AgCuS (Cmcm): theory against experiment

Volume
- calculated, HSEsol: 18.11 Å³/atom
- calculated, MACE-MPA-0 (machine-learned potential): 19.58 Å³/atom
- calculated, LDA: 16.97 Å³/atom
- calculated, SevenNet-l3i5 (machine-learned potential): 19.39 Å³/atom
- calculated, PBEsol: 17.62 Å³/atom
- calculated, MS2: 17.71 Å³/atom
- calculated, AFQMC on the volume (with the RPA's size correction): 18.53 Å³/atom
- calculated, PBE: 19.18 Å³/atom
- calculated, r2SCAN: 18.33 Å³/atom
- calculated, HSE06: 19.22 Å³/atom
- calculated, SevenNet-0 (machine-learned potential): 19.27 Å³/atom
- calculated, r2SCANh: 18.46 Å³/atom
- calculated, PET-OMAD-S (machine-learned potential): 17.6 Å³/atom
- calculated, MACE-MPA-0+D3(BJ) (machine-learned potential): 17.94 Å³/atom
- experiment: 18.00 Å³/atom (diffraction)

Density
- calculated, r2SCANh: 5.82 g/cm³
- calculated, r2SCAN+rVV10: 6.35 g/cm³
- calculated, PBEsol: 6.392 g/cm³
- calculated, LDA: 6.638 g/cm³
- calculated, PBE: 5.87 g/cm³
- calculated, HSE06: 5.86 g/cm³
- calculated, r2SCAN: 6.14 g/cm³
- calculated, HSEsol: 6.22 g/cm³
- experiment: 6.26 g/cm³ (stromeyerite)